Simulation summary

With PBE, we obtain for Cs2TeI6 (Fm-3m) an isotropic shear modulus μ (Hill approximation) of 6.30 GPa, an E_VRH of 16.38 GPa, a C11 of 19.49 GPa, a C12 of 10.71 GPa and a C44 of 8.03 GPa.

With HSE06, we obtain for orthorhombic ScAlNb2O8 (C222) a calculated smallest valence-to-conduction band gap at the same k-point of 3.209 eV.

Calculations on rock-salt KH with GW (G0W0 from PBE) yield a calculated Eg of 6.10 eV.

Calculations on hexagonal CrSi2 (P6_422) (-1.2% uniaxial strain along [0001]) with r²SCAN yield an atomic volume of 11.5 Å3/atom. Experimentally, unstrained CrSi2 (P6422) has a volume of 12.02 Å³/atom (diffraction).